First-principles data

With optB86b-vdW, we obtain for pyrite-type SiAs2 (Pa-3) a formation energy of 0.03 eV/atom. In the lab, SiAs2 (Pbam) shows a formation enthalpy of -11.1 kJ/mol (298 K, direct synthesis drop calorimetry).

With r2SCANh, we obtain for L12 LuPd₃ a lattice constant a of 4.046 Å. Measurements on it find a = 4.036 Å (diffraction).

Calculations on LiI (Fm-3m) with DFT-r2SCAN yield a volume of 27.3 Å³/atom. Experimentally, it has a volume of 27.00 Å³/atom (diffraction).

With PBE0, we obtain for antifluorite magnesium germanide an elastic constant C33 of 121 GPa, an elastic constant C44 of 47.4 GPa and an elastic constant C66 of 47.4 GPa. When it is measured, the C44 is 46.5 GPa.

Calculations on cubic zinc telluride with HSEsol yield an elastic constant C33 of 74.5 GPa, an elastic constant C44 of 34.2 GPa and an elastic constant C66 of 34.2 GPa. Experiment gives it a C44 of 31.2 GPa (300 K).

Calculations on tetragonal KO2 (I4/mmm) with LAK yield a spin moment of O of 0.34 μB.

Calculations on LiBaF3 (Pm-3m) with DFT-r2SCAN yield a lattice constant a of 3.982 Å. Measurements on LiBaF3 (Pm-3m) find a = 3.996 Å (inverse cubic perovskite, X-ray powder diffraction).

Calculations on KSb (P2₁/c) with HSEsol yield a theoretical band gap of 1.21 eV. Experimentally, it has a band gap of 0.9 eV.